DFT results

Formula & Space group & System & lab value & Theory & Remark & Result \\
\hline
monoclinic PtIr$_3$Ge$_2$Si$_2$ & Pm & - & - & PBEsol & - & Ir–neighbour distance averaged over the 10 closest atoms 2.676 Å \\
rhombohedral GaAl$_4$Sb$_5$ & R3m & neutral Ga$_\text{Al}$ (site 2 of 4), 40-atom supercell, referenced to the pure elements & - & LDA & doubtful: it includes the strain energy of another functional's geometry & energy of formation 0.13 eV \\
(11$\bar{2}$0)-oriented rhombohedral ZnGeN$_2$ surface & R3m & film 8.0 angstroms in thickness & - & PBE+D3 & - & ionization potential (IP) 5.34 eV \\
monoclinic As$_2$S$_3$ & C2/m & - & - & rev-vdW-DF2 & - & ω$_{max}$(Γ) of the simulation cell 330.6 1/cm \\
Zr$_2$Te$_2$P & - & sheet & - & PBE & - & average DOS within approximately ±0.4 eV of the Fermi level 0.376 states/eV per atom \\
Heusler LiPd$_2$Ge & Fm$\bar{3}$m & Au$_\text{Pd}$, substitution level 1/16 & - & r²SCAN+rVV10 & doubtful: it includes the strain energy of another functional's geometry & substitution energy 0.76 eV \\
orthorhombic Li$_2$CoCl$_4$ & Cmmm & - & ordered moment = 2.1 μB (for Co, 1.5 K, zero-field neutron powder diffraction) & revTPSS & - & largest atomic spin magnetic moment 2.563 μB \\
trigonal TiPtS$_4$ & P$\bar{3}$m1 & neutral Pt$_\text{Ti}$, 24 atoms per supercell & - & PBE+D3(BJ) & - & average nearest-neighbor outward relaxation at the defect site -0.008 Å; displacement d$_{max}$ of the most displaced host atom 0.206 Å \\
rutile TiO2 & P42/mnm & (001) surface, 7.4 Å film & TiO2 (rutile, P42/mnm): mean surface energy = 2.2 J/m² (anhydrous surface) & PET-MAD-S 1.6 (machine-learned potential) & - & surface energy per unit area 1.93 J m⁻² \\
(11$\bar{2}$0)-oriented hexagonal ZrMoN$_2$ surface & P$\bar{6}$m2 & film 6.0 angstroms in thickness & - & PBE & - & average DOS within approximately ±0.2 eV of the Fermi level 0.898 states/eV per atom \\
rhombohedral GaAl$_3$O$_6$ & R3 & neutral V$_\text{Al}$ (site 1 of 3), 40 atoms per supercell & - & PBEsol & - & average nearest-neighbor outward relaxation at the defect site 0.166 Å; displacement d$_{max}$ of the most displaced host atom 0.310 Å \\
orthorhombic TaW$_3$Mo$_2$ & Amm2 & - & - & SevenNet-0 (machine-learned potential) & - & aggregate shear-wave velocity V$_S$ 1.455 km s⁻¹; Debye temperature Θ$_D$ from the average sound velocity 194.0 K \\
PtNi4Al5 & P4/mmm & (110) surface, 8.2 Å film & - & PBEsol & - & average nearest-neighbor distance ⟨d$_{NN}$⟩ 2.444 Å; separation of the film's two opposite outermost atomic planes 6.441 Å; minimum interatomic distance 2.364 Å \\
(110)-oriented CuAu-type NaBi surface & - & film 9.6 angstroms in thickness & - & r2SCAN & doubtful: it includes the strain energy of another functional's geometry & surface energy per unit area 0.26 J m⁻² \\
tetragonal NbHfZr2O8 & I-42m & - & - & SevenNet-0 (machine-learned potential) & - & average volume per atom 11.5 Å^3/atom \\
trigonal In$_2$Al$_4$PAs$_5$ & P3m1 & Zn$_\text{Al}$ (next to 2 Al, 3 As and 3 P), substitution level 1/12 & - & PET-OMat-S (machine-learned potential) & - & substitution energy 0.66 eV \\
DyNiSb & F-43m & - & volume = 20.92 Å³/atom (diffraction) & MACE-MPA-0 (machine-learned potential) & - & average volume per atom 21.5 Å^3/atom \\
VNbO4 & I41md & (110) surface, 9.4 Å film & - & r²SCAN+rVV10 & - & electron affinity (EA) 5.25 eV \\
Zn2GeSiN4 & Pc & - & - & PBE & - & effective mass of electrons 0.25 m0 \\
HfMoN2 & P-6m2 & - & - & SevenNet-l3i5 (machine-learned potential) & - & bulk modulus K 376 GPa \\
AgCuAl3 & P3m1 & (11-20) surface, 4.2 Å film & - & PBEsol & - & surface energy per unit area 0.99 J m⁻² \\
(110)-oriented tetragonal HfTiN$_2$ surface & P4/mmm & film 6.6 angstroms in thickness & - & PBE & - & surface energy per unit area 1.32 J m⁻² \\
orthorhombic WMoO$_6$ & Pmn2$_1$ & sheet, 1 monolayer & - & PBE & doubtful & ionization potential (IP) 8.09 eV \\
orthorhombic Ni$_4$GeSi & Pmn2$_1$ & Bi$_\text{Si}$, substitution level 1/4 & - & PBEsol & - & substitution energy 3.17 eV \\
orthorhombic Ga$_3$AsN$_2$ & Cmc2$_1$ & neutral V$_\text{As}$, 36-atom supercell, referenced to the pure elements & - & r²SCAN+D3(BJ) & doubtful: it includes the strain energy of another functional's geometry & energy of formation 3.71 eV \\
B1 ZnO & - & - & a = 4.28 Å (NaCl type), density = 6.91 g/cm³ (rock salt) & PBE & - & cell length a 4.330 Å; density 6.659 g/cm³; average nearest-neighbor distance ⟨d$_{NN}$⟩ 2.165 Å; minimum interatomic distance 2.165 Å \\
alpha-SnO & P4/nmm & sheet, 4 layers & SnO (P4/nmm): electron affinity = 3.8 eV (printed film about 4 nm thick, UPS) & LDA & - & electron affinity (EA) 4.20 eV \\
monoclinic CaH$_4$CdO$_4$ & P2/m & - & - & SevenNet-0+D3(BJ) (machine-learned potential) & without LO-TO splitting & maximum zone-center phonon frequency (no LO-TO splitting) 3732 1/cm \\
(110)-oriented tetragonal TaTe$_4$ surface & P4/mcc & film 14.1 angstroms in thickness & - & PBE & - & surface energy per unit area 0.17 J m⁻² \\
tetragonal LaNi$_2$P$_2$ & I4/mmm & neutral V$_\text{P}$, 25 atoms per supercell & - & PBE & - & average DOS within approximately ±0.4 eV of the Fermi level 0.534 states/eV per atom \\
(10$\bar{1}$0)-oriented 3R-AgGaO$_2$ surface & - & film 4.3 angstroms in thickness & - & r2SCAN & doubtful: it includes the strain energy of another functional's geometry & surface energy per unit area 2.06 J m⁻² \\
trigonal Ta$_2$NbC$_3$ & P$\bar{3}$m1 & Pb$_\text{Ta}$, substitution level 1/8 & - & PBEsol & - & average DOS within approximately ±0.4 eV of the Fermi level 0.314 states/eV per atom \\